According to rVV10, a freestanding sheet of monoclinic IrPS3Se (space group No. 12) (1-layer) has an electron affinity of 4.43 eV.
When bulk HfCuGe2 (P4/nmm) is measured, the band gap is 0 eV (a metal, no gap). At the HSE06 hybrid DFT level, the (100) surface of HfCuGe2 (space group P4/nmm) (9.4 Å film) shows a calculated bandgap energy of 0.00 eV.
According to mBEEF, a substitutional Bi impurity at the Sb site in hexagonal ordered HfSb0.25As0.5P0.25 (space group No. 187) (1 of 4 replaced) has a substitutional energy of 0.74 eV.
According to GAM, tetragonal Ta2WCo9 (space group No. 123) has a D(E) averaged from about 0.4 eV below to about 0.4 eV above EF of 1.084 states/eV per atom.